First-principles data

Task: estimate the hybrid DFT (HSE06) result for cubic IrRu (Pm-3m) (remark: doubtful).
Answer: V/N 14.8 Å3/atom

Q: What does rVV10 give for monoclinic Ge3Se3SnTe (Pm)?
A: The V/N is 27.5 Å3/atom.

Task: estimate the hybrid DFT (HSE06) result for monoclinic BiLi2Te4Y (P2/m).
Answer: V/N 29.0 Å3/atom

Q: What does hybrid DFT (HSE06) give for tetragonal Ba2F2Nb2OSe2 (I4/mmm)?
A: The V/N is 19.5 Å3/atom.

Task: estimate the PET-OMat-S (machine-learned potential) result for rutile MoO2 (P42/mnm).
Answer: V/N 12.0 Å3/atom
Experiment gives it a volume of 11.02 Å³/atom (diffraction).

Task: estimate the revTPSS result for rhombohedral Li4RaSb2 (R-3m) (+0.5% biaxial strain in the (0001) plane).
Answer: V/N 25.8 Å3/atom

Q: What does HSE12s give for YZrSb (I4/mmm)?
A: The V/N is 25.3 Å3/atom.

Task: estimate the DFT (PBEsol) result for orthorhombic InMg3Ni2Rh2 (Fmmm).
Answer: V/N 14.5 Å3/atom

Q: What does DFT (r2SCAN) give for orthorhombic P2VW (Imm2)?
A: The V/N is 13.8 Å3/atom.

Task: estimate the optB88-vdW result for trigonal AgF6NaPt (P312).
Answer: V/N 14.9 Å3/atom

Q: What does DFT (r2SCAN) give for monoclinic La6N2O2SSe3 (Cm)?
A: The V/N is 24.1 Å3/atom.

Task: estimate the SCAN result for LiYPdGe (F-43m).
Answer: V/N 16.9 Å3/atom

Task: estimate the PET-OMAD-S (machine-learned potential) result for rhombohedral Al4CdP4Te (R3m).
Answer: V/N 22.5 Å3/atom

Task: estimate the DFT (r2SCAN) result for BaHN (I4mm).
Answer: V/N 17.4 Å3/atom

Task: estimate the BEEF-vdW result for rhombohedral CS14 (R-3m) (at 6 GPa).
Answer: V/N 21.0 Å3/atom
In experiments on CS14 (R-3m) at ambient pressure, the volume is 25.30 Å³/atom (diffraction).

Q: What does DFT (PBEsol) give for monoclinic AsAuO2 (P21/m)?
A: The V/N is 14.5 Å3/atom.

Q: What does MACE-MPA-0 (machine-learned potential) give for ZnTa2O6 (P42/mnm) (+1.5% uniaxial strain along [001])?
A: The V/N is 11.9 Å3/atom.
Experimentally, unstrained ZnTa2O6 (Pbcn) has a volume of 11.32 Å³/atom (diffraction).

Task: estimate the SevenNet-0 (machine-learned potential) result for hexagonal N2TeZr2 (P63/mmc) (at 15 GPa).
Answer: V/N 15.5 Å3/atom

Q: What does DFT (r2SCAN) give for cubic Cu7Zn (Fm-3m)?
A: The V/N is 11.7 Å3/atom.

Q: What does DFT (r2SCAN) give for CaZn5P4 (P-3m1)?
A: The V/N is 17.8 Å3/atom.

Task: estimate the PET-OMAD-S (machine-learned potential) result for trigonal Cd3HgS4 (P3m1).
Answer: V/N 24.9 Å3/atom

Task: estimate the DFT (PBEsol) result for zircon-type BiO4V.
Answer: V/N 14.3 Å3/atom
As measured, it has a volume of 14.63 Å³/atom (diffraction).

Q: What does SCAN+rVV10 give for wurtzite InP (P63mc) (+0.75% uniaxial strain along [1-100])?
A: The V/N is 25.4 Å3/atom.
Measurements on unstrained InP (F-43m) find a volume of 25.27 Å³/atom (diffraction).

Q: What does AM05 give for orthorhombic Cs2H4KRb (Cmmm)?
A: The V/N is 29.5 Å3/atom.